Simulation summary

formula, space group, system, theory, remark, result, experiment
RuPt2, Immm, -, PBEsol+DMFT, -, calculated band gap 0.00 eV, -
Hg4Se3S, Amm2, at 2 GPa, DFT (PBEsol), -, volume 28.3 Å³/atom, -
Cu1 Ga1 Nb4, I422, -, HSE06 hybrid DFT, -, volume 16.5 Å³/atom, -
Pb3 Se4 Sn2 Te1, R3m, -, vdW-DF3-opt2, doubtful: the gap is so narrow that the bands may be crossed or inverted, calculated smallest direct gap 0.090 eV, -
Ag2 In1 S4 Sc1, I-4, sheared by +2.4% between the [001] and [100] axes, DFT (PBEsol), -, calculated smallest direct gap 1.511 eV, -
γ-triphosphorus pentanitride, Imm2, -, r2SCAN meta-GGA, -, longest distance from N to its first shell of neighbours 1.741 Å, -
Mo4ZnGaC2, P-6m2, -, DFT (PBEsol), -, elastic constant C33 305.5 GPa; elastic constant C44 138.0 GPa; Poisson's ratio (Hill average) 0.268; longitudinal speed of sound in a polycrystal 6.392 km/s; transverse speed of sound in a polycrystal 3.598 km/s; elastic Debye temperature 507.3 K, -
In1 N3 Sc2, P-3m1, ε_biax = -1.2% in the (0001) plane, evGW@r2SCAN, -, calculated band gap 2.35 eV, -
C2 Ge1 Mo4 Sb1, P-6m2, at the lattice parameters of Nb4GeC2Sb, HSE03, -, calculated band gap 0.00 eV, -
Cu1 Li1 Na1 P1 S4, I-4, ε_biax = -0.8% in the (001) plane, r2SCAN+D3(BJ), -, "energy relative to the unstrained cell 0.314 meV/atom; mean in-plane stress, positive in tension -0.330 GPa", -
zinc blende gallium nitride, -, ε_biax = +1% in the (110) plane, DFT (PBEsol), without LO-TO splitting, highest zone-center phonon frequency 529 cm-1, unstrained GaN (F-43m): highest zone-centre phonon 552 cm⁻¹
Ca1 Ge1 Ni1 Sn2, I4mm, -, WC, -, formation energy -0.45 eV/atom, -
Ag1 Ba1 Na1 Pb1 Se4, I-4, -, TM, doubtful: it includes the strain energy of another functional's geometry, formation energy -0.83 eV/atom, -
Al2 S2 Se2 Zn1, P2, -, r2SCAN meta-GGA, -, highest zone-centre vibration of the computed cell 453.6 cm⁻¹; energy of mixing from ZnAl2Se4 and ZnAl2S4 in the P-42m structure 5.903 meV/atom, -
TaNb2Cr2Mo, Cmmm, -, r2SCAN meta-GGA, -, density 10.17 g/cm³; mean distance to the nearest neighbour 2.624 Å; lattice constant a 3.170 Å; lattice constant b 4.560 Å; lattice constant c 12.80 Å; mean distance from the Cr site to its 8 nearest neighbours 2.686 Å, -
Fe2 Hf1 Mn2 Si4 Zr1, C222, -, DFT (PBEsol), -, density of states within about 0.2 eV of the Fermi level 0.612 states/eV per atom; spin polarisation near the Fermi level -33.77 %; largest spin moment on one atom 1.927 μB, -